Simulation summary

[r2SCAN] MgAlSi [Pnma]: shear elastic modulus = 36 GPa, Young's modulus (Y) = 93 GPa
[r2SCAN] Na4Pb5Mn2Te9 [I4/mmm]: calculated density = 6.23 g/cm³, decomposition energy ΔE_d (compound minus competing phases) = 37 meV/atom, cohesive energy = 2.96 eV/atom
[HSE06] NaF [R3m]: average volume per atom = 13 Å3/atom [observed: NaF (Fm-3m): volume = 12.44 Å³/atom (303 K, diffraction)]
[r2SCAN] GdU4N5 [P21/m]: bulk modulus B = 173 GPa
[r2SCAN] Al3P4Sc [P-43m]: theoretical bandgap energy = 2.2 eV
[r2SCAN] CsLiMoO4 [I-4]: net spin moment = 0.0 Bohr magnetons per atom
[HSE06] Cd(OH)2·H2O [Cmc21]: theoretical bandgap energy = 4.1 eV
[r2SCAN+rVV10] BrGeN [Cm]: average volume per atom = 22 Å3/atom
[r2SCAN] KH4IF4 [Amm2]: net spin moment = 0.0 Bohr magnetons per atom
[r2SCAN+U] F6InNaNi [P321]: heat of formation = -2.7 eV/atom
[r2SCAN] TlRu(SO4)2 [C2/m]: maximum local magnetic moment = 0.61 μB, μ_0M = 0.00 T, E(lowest non-FM order) − E(FM) = -18 meV per magnetic atom
[r2SCAN] Cu3KSe2 [C2/m]: calculated density = 5.46 g/cm³, decomposition energy ΔE_d (compound minus competing phases) = 23 meV/atom, cohesive energy = 3.45 eV/atom